Calculated properties

Calculations on M'-YTaO4 (P2/c) with DFT (r2SCAN) yield a cell volume per atom of 12.3 A^3/atom. When it is measured, the volume is 12.22 Å³/atom (diffraction).

Calculations on La2O2(CO3) (Ama2) with DFT (r2SCAN) yield a theoretical density of 5.33 g/cm³, a decomposition energy (negative if stable) of 23 meV atom⁻¹ and an E_coh per atom of 6.74 eV per atom.

With hybrid DFT (HSE06), we obtain for NaScHfO4 (Pmc21) a theoretical energy gap of 5.83 eV.

With DFT (r2SCAN), we obtain for monoclinic MgZn₂(AsO₄)₂ (P2₁/c) a formation enthalpy of -1.77 eV per atom.